monoclinic K2ThCl8 in C2/m, monoclinic by HSE06 -> computed Eg (direct) 4.42 eV, computed band gap with SOC 4.42 eV, computed minimum direct band gap with spin-orbit coupling 4.42 eV
monoclinic Ba2SiSe2S2 in P2_1/m, monoclinic by HSE06 -> computed Eg (direct) 3.42 eV, computed band gap with SOC 3.37 eV
CaIrO3-type Al2O3 in Cmcm by HSE06 -> computed Eg (direct) 6.49 eV, computed band gap with SOC 6.49 eV [measured: Al2O3 (R-3c): band gap 9.0 eV; Al2O3 (α, R-3c): band gap 8.8 eV (300 K)]
monoclinic K2CeSc2Se6 in C2/m, monoclinic by r²SCAN+rVV10 -> computed Eg (direct) 1.04 eV
monoclinic Sr2NiTeO6 in P2_1/c, monoclinic by r²SCAN+U -> computed Eg (direct) 2.96 eV, computed band gap with SOC 2.96 eV [measured: Sr2NiTeO6 (C2/m): band gap 3.71 eV (powder, 298 K, diffuse reflectance), optical gap 3.71 eV (from a Tauc plot for direct transitions, at 298 K, by diffuse reflectance, on a powder)]
InTi4Te8 in R3m by HSE06 -> computed Eg (direct) 0.69 eV
Sr4CrMoO8 in C2/m by HSE06 -> computed Eg (direct) 1.76 eV
monoclinic C8H6CaO5 in P2_1/c, monoclinic by HSE06 -> computed Eg (direct) 4.87 eV, computed band gap with SOC 4.83 eV
monoclinic C14H14Cl2Zr in C2/c, monoclinic by HSE06 -> computed Eg (direct) 3.32 eV, computed band gap with SOC 3.28 eV
monoclinic CaZn(SO4)2 in C2/m, monoclinic by HSE06 -> computed Eg (direct) 7.23 eV, computed band gap with SOC 7.09 eV
tetragonal Rb4RhO4 in I4/m, tetragonal by r2SCAN -> computed Eg (direct) 1.29 eV
cubic Fr2AgSbBr6 in Fm-3m, cubic by r²SCAN+rVV10 -> computed Eg (direct) 2.19 eV, computed band gap with SOC 1.03 eV, computed minimum direct band gap with spin-orbit coupling 2.14 eV
monoclinic KAg2InF6 in P2_1/c, monoclinic by HSE06 -> computed Eg (direct) 3.74 eV, computed band gap with SOC 3.58 eV
rhombohedral YbCrF6 in R-3, rhombohedral by HSE06 -> computed Eg (direct) 4.69 eV
CaCoF5 in Cm by HSE06 -> computed Eg (direct) 4.34 eV
β-zirconium nitride bromide by HSE06 -> computed Eg (direct) 3.06 eV, computed band gap with SOC 2.34 eV